With LDA, we obtain for TiCr₅ (#12) (-2.4% equibiaxial strain in (010), other strain components zero) an electronic DOS in a window of about ±0.2 eV centered on the Fermi energy of 0.634 states/eV per atom.
With r²SCAN+D3(BJ), we obtain for ordered HfS₂Br₁.₅Cl₀.₅ (#1) a computed band gap E_g of 1.92 eV.
With PBEsol, we obtain for Ca2CdIn (P4/mmm) a wavenumber of the lowest-lying optical phonon at the Brillouin zone centre (negative if imaginary) of 76.52 cm^-1.
With PBEsol, we obtain for Sr₄CoAu (#123) a bulk elastic modulus of 27 GPa.
With PBEsol, we obtain for Sr2Li2SSeF2 (P4mm) a VRH shear modulus G of 32.53 GPa, a Hill-averaged Young's modulus of 80.67 GPa, a C11 of 110.5 GPa, a C12 of 18.71 GPa and a C13 of 34.30 GPa.
Calculations on Cu3Au-type CrPt₃ with LDA yield a net magnetization of 0.64 μ_B/atom. As measured, CrPt3 (Pm-3m) has a net moment of 0.63 μB/atom (from the magnetisation, on an annealed alloy).
Calculations on Mg4RhCd (P4/mmm) with r2SCAN yield a wavenumber of the lowest-lying optical phonon at the Brillouin zone centre (negative if imaginary) of 60.15 cm^-1.
With WC, we obtain for ordered Ga₀.₅Al₁.₅NP (#156) (remark: without LO-TO splitting) a maximum zone-center phonon frequency (no LO-TO splitting) of 690 cm^-1.
With PBEsol, we obtain for ZrTi₂PdO (#140) a computed band gap E_g of 0.00 eV.
With PBEsol, we obtain for Sr₂ZnO₂ClBr (#107) an average volume per atom of 18.6 A^3/atom.
With PBEsol, we obtain for NiCu₅ (#187) a computed band gap E_g of 0.00 eV.
With PET-OMAD-S (machine-learned potential), we obtain for Cu₂Zn₃ (#164) a formation energy of -0.03 eV per atom. When Cu2Zn3 (phase not stated) is measured, the formation enthalpy is -16 kcal/mol (298 K).
With HSE06, we obtain for ScPd₂Ga₂ (#164) an average volume per atom of 17.7 A^3/atom.
With MACE-MPA-0 (machine-learned potential), we obtain for ZrAgAl (#187) (+1.5% strain along the [0001] axis, no transverse cell relaxation) (remark: without LO-TO splitting) a maximum zone-center phonon frequency (no LO-TO splitting) of 287 cm^-1.
Calculations on Sr₂Nb₂O₇ (#12) with PBEsol (remark: doubtful) yield a harmonic average of the effective mass of holes over crystal directions of 1.762 mₑ.
Calculations on AgAuIn2Bi2 (F222) with HSE06 (remark: doubtful: it relaxed to a cell whose proportions differ from the given one's by over 8%) yield an average volume per atom of 25.1 A^3/atom.
Calculations on MoCu₃ (#25) with PET-OMAD-S (machine-learned potential) yield an average volume per atom of 12.5 A^3/atom.
With vdW-DF-cx, we obtain for BiSbSe₂Te (#11) a formation energy of -0.25 eV per atom.
Calculations on GaAlNAs (#160) (+3.6% [0001]/[11-20] shear strain) with PBEsol yield an electrical resistivity at 300 K of 49.2 μΩ-cm.
Calculations on NbMoGe₄ (#12) with HSE06 yield an electronic DOS in a window of about ±0.2 eV centered on the Fermi energy of 0.249 states/eV per atom.
Calculations on TiGeSi₂O₈ (#71) with rigid-ion Morse (force field) yield a bulk elastic modulus of 280 GPa.
With r²SCANh, we obtain for PbSH2 (Cm) a computed band gap E_g of 2.40 eV.
Calculations on Zr₂PtNiGe₂ (#115) with LDA yield a computed direct band gap of 0.724 eV.
With MACE-MPA-0+D3(BJ) (machine-learned potential), we obtain for Sb₂SSeTe (#11) (biaxially strained by +3% in the (010) plane) an average volume per atom of 28.9 A^3/atom.